First-principles data

- BC3FeSc3 [Cm]: LDA (remark: doubtful: it includes the strain energy of another functional's geometry) heat of formation -0.5 eV per atom
- Pb3SSe2 [Immm]: r2SCAN heat of formation -0.7 eV per atom
- cubic strontium titanate [Pm-3m]: LDA heat of formation -3.6 eV per atom; vs measured: formation enthalpy = -1671 kJ/mol, or -3.463 eV/atom (298 K, Kubaschewski's thermochemical tables)
- MgO2Zn [Amm2]: PBE heat of formation -2.0 eV per atom